PET-MAD-S 1.6 (machine-learned potential) predicts that CdSnHg2S4 (Pmmm, no. 47) (remark: without LO-TO splitting) has a highest zone-center phonon frequency of 239 cm-1.

PET-OMat-S (machine-learned potential) predicts that AgAu2N (P4/mmm, no. 123) (+0.5% isotropic strain within the (001) plane) (remark: without LO-TO splitting) has a highest zone-center phonon frequency of 456 cm-1.

DFT-PBEsol predicts that a sheet of InS (remark: without LO-TO splitting) has a highest zone-center phonon frequency of 292 cm-1.

rigid-ion Morse (force field) gives CuAlTi2O6 (R3, no. 146) (remark: without LO-TO splitting) a highest zone-center phonon frequency of 850 cm-1.

DFT-PBEsol predicts that a two-dimensional structure of FeBr2 (iron(II) bromide) (remark: without LO-TO splitting) has a highest zone-center phonon frequency of 238 cm-1.

rVV10 predicts that WMoS2Te2 (P-6m2) (-3% uniaxial strain along [1-100]) (remark: without LO-TO splitting) has a highest zone-center phonon frequency of 388 cm-1.

DFT-PBE gives Mg2SSe (P-4m2) (remark: without LO-TO splitting) a highest zone-center phonon frequency of 322 cm-1.

DFT-PBEsol predicts that Al4PAs3 (Pmm2) (remark: without LO-TO splitting) has a highest zone-center phonon frequency of 413 cm-1.

DFT-PBEsol predicts that t-hafnium oxide (-1% isotropic strain within the (001) plane) (remark: without LO-TO splitting) has a highest zone-center phonon frequency of 696 cm-1. Measurements on unstrained HfO2 (P21/c) find a highest zone-centre phonon of 773 cm⁻¹ (Raman scattering).

DFT-PBEsol predicts that dolomite CaMgC2O6 (-3.6% isotropic strain within the (0001) plane) (remark: without LO-TO splitting) has a highest zone-center phonon frequency of 1466 cm-1. In the lab, unstrained CaMgC2O6 (R-3) shows a highest zone-centre phonon of 1441 cm⁻¹ (295 K, Raman).

DFT-PBE gives ordered Si2.25Ge0.75N4 (P1, no. 1) (-1.5% isotropic strain within the (100) plane) (remark: without LO-TO splitting) a highest zone-center phonon frequency of 1019 cm-1.

DFT-PBE gives rock-salt tantalum carbide (+1.5% [001] uniaxial strain) (remark: without LO-TO splitting) a highest zone-center phonon frequency of 553 cm-1.